First-principles data

GAM run on tin mercury selenide (Sn5HgSe6) in C2/m, neutral Sn-site vacancy (site 3 of 3), 36 atoms per supercell finished: density of states within about 0.4 eV of the Fermi energy = 0.322 states/eV per atom
PET-MAD-S 1.6 (machine-learned potential) run on C3 Si12 Sn1 in Fmm2 finished: Debye characteristic temperature from elastic data = 614.1 K
PBEsol run on La2Pd4NiSb3 in P-4m2, neutral La vacancy, 30-atom cell finished: density of states within about 0.4 eV of the Fermi energy = 0.763 states/eV per atom
PBEsol run on calcium lanthanum arsenide (CaLa2As2) in P4/mbm finished: atomic volume = 26.7 Å³ per atom
HSE06 run on 1T-SnSe2 in P-3m1, Li substituting for Sn, 1 in 9 (remark: doubtful: it includes the strain energy of another functional's geometry) finished: energy of substitution = 2.79 eV
SevenNet-l3i5 (machine-learned potential) run on calcium silver antimonide (CaAgSb) in Pnma finished: atomic volume = 25.5 Å³ per atom; vs measured: volume 24.75 Å³/atom (diffraction)
r2SCAN+D3(BJ) run on MgAg2GeS4 in I-4, P substituting for S, 1 in 16 finished: net spin magnetization integrated over the cell = 1 μ_B, maximum spin magnetic moment on a single atom = 0.307 μ_B
r2SCAN run on (11-20) ordered Mg0.25Cd0.5Hg0.25Te surface in P3m1, thickness t = 6.9 Å finished: electron affinity = 3.61 eV
r2SCAN+D3(BJ) run on perovskite YGaO3 in Pnma, C-for-O substitution (4-fold site), 1 out of 24 finished: theoretical energy separation between the highest filled and lowest empty states = 1.611 eV
PET-OMat-S (machine-learned potential) run on iron indium gallium boride (Fe6InGaB) in P-6 finished: bulk modulus B = 118 GPa
SG4 run on chalcopyrite cadmium silicon arsenide in I-42d, W-for-Cd substitution, 1 out of 8 finished: energy of substitution = 3.38 eV
HSE06 run on rock-salt potassium bromide finished: atomic volume = 37.1 Å³ per atom; vs measured: volume 35.94 Å³/atom (diffraction)
rVV10 run on Ge1 Sn1 Te3 in P-31m, nanosheet, 1-layer-thick film finished: ΔEf = -0.01 eV/atom
r2SCAN+D3(BJ) run on Mg-La-Hg-Sn compound Mg2La4HgSn in Pmmm finished: ΔEf = -0.44 eV/atom
PBEsol run on Pb2MgCdSn2Se6 in C2 (remark: doubtful: it relaxed to a cell whose proportions differ from the given one's by over 8%) finished: median energy of optical transitions = 2.375 eV, mixing enthalpy with respect to Imm2 PbCdSnSe3 and Imm2 PbMgSnSe3 = 0.192 meV atom⁻¹
SevenNet-l3i5 (machine-learned potential) run on ordered W0.6Mo0.4 in Fmmm finished: atomic volume = 16.1 Å³ per atom
r2SCAN run on Fe2RhPd in P4/mmm finished: density of states within about 0.4 eV of the Fermi energy = 0.566 states/eV per atom, maximum spin magnetic moment on a single atom = 3.238 μ_B
HSE06 run on Ag-In compound AgIn4 in I4/m, (001) surface, thickness t = 4.9 Å (remark: doubtful) finished: workfunction = 4.14 eV
r2SCAN run on Lu1 Na1 Po2 in R-3m finished: CBM effective mass = 0.44 m₀
LDA run on B3 Cs1 H3 in Fm-3m, neutral Cu interstitial defect, 28-atom supercell, referenced to the pure elements (remark: doubtful: it includes the strain energy of another functional's geometry) finished: E_f = 3.45 eV
HSEsol run on hafnium telluride (HfTe) in P4/nmm finished: theoretical bandgap = 0.00 eV
TASK run on titanium aluminum nitride (Ti2AlN) in P63/mmc finished: density of states within about 0.4 eV of the Fermi energy = 0.398 states/eV per atom
HSE06 run on zirconium lead antimonide (Zr5Pb3Sb) in P63/mcm finished: density of states within about 0.4 eV of the Fermi energy = 0.371 states/eV per atom
r2SCAN run on rubidium palladium oxide (Rb2PdO2) in Cmc21, K-for-Rb substitution (4-fold site), 1 out of 12 finished: theoretical largest gap near EF = 1.557 eV, theoretical energy separation between the highest filled and lowest empty states = 1.557 eV